Simulation summary

Formula & Symmetry & Case & Functional & Volume [Å³/atom] & expt. \\
\hline
MgGeTeO6 & P312 & - & SCAN & 10.7 & - \\
CrBiS2 & C2/m & - & hybrid DFT (HSE06) & 21.8 & - \\
LiBiO3 & R3c & - & MACE-MPA-0 (machine-learned potential) & 12.1 & - \\
UTcC2 & Pnma & - & hybrid DFT (HSE06) & 11.8 & - \\
CaAuAl & Pnma & - & DFT-PBEsol & 20.8 & - \\
Nb4Ir3Pt & P2/m & at 7.5 GPa & DFT-PBEsol & 15.2 & - \\
NiSiP2 & Ima2 & - & PET-OMat-S (machine-learned potential) & 17.1 & - \\
AcRuCoO6 & P312 & - & DFT-PBEsol & 12.8 & - \\
NbMo3SSe7 & P3m1 & -0.8% biaxial strain in the (0001) plane & rVV10 & 21.1 & - \\
Cu2Al & I4/mmm & - & hybrid DFT (HSE06) & 12.7 & - \\
TiAsO4F & C2/m & - & DFT (r2SCAN) & 13.6 & - \\
Ca4HfPtO8 & P2/m & -1.5% biaxial strain in the (010) plane & PET-OMAD-S (machine-learned potential) & 12.3 & - \\
TiWMn4 & F-43m & - & SevenNet-l3i5 (machine-learned potential) & 12.4 & - \\
HfGa2-type TiAl2 & - & - & DFT-PBEsol & 15.6 & TiAl2 (Cmmm): volume = 16.09 Å³/atom (diffraction) \\
TiZn2Al5 & C2/m & - & DFT (r2SCAN) & 15.8 & - \\
F & R-3m & - & DFT (LDA) & 11.0 & - \\
EuCa6 & R-3 & +1.2% biaxial strain in the (0001) plane & DFT-PBEsol & 40.7 & - \\
Pb3Nb2SnO9 & P-3m1 & - & GAM & 14.1 & - \\
BaTiSe3 & P3m1 & - & DFT-PBEsol & 26.1 & - \\
Ir3Pt2Ni & C2/m & - & DFT (r2SCAN) & 14.0 & - \\
LiTiRhGe & F-43m & - & DFT-PBEsol & 13.4 & - \\
tetragonal InTe & I4/mcm & -2.4% biaxial strain in the (100) plane & DFT-PBEsol & 29.7 & unstrained InTe (Fm-3m): volume = 29.22 Å³/atom (diffraction) \\
CsCl-type IrAl & - & at 8 GPa & DFT (r2SCAN) & 13.0 & - \\
Ca2Mg2SiGe & Pmn21 & - & MACE-MPA-0 (machine-learned potential) & 23.1 & - \\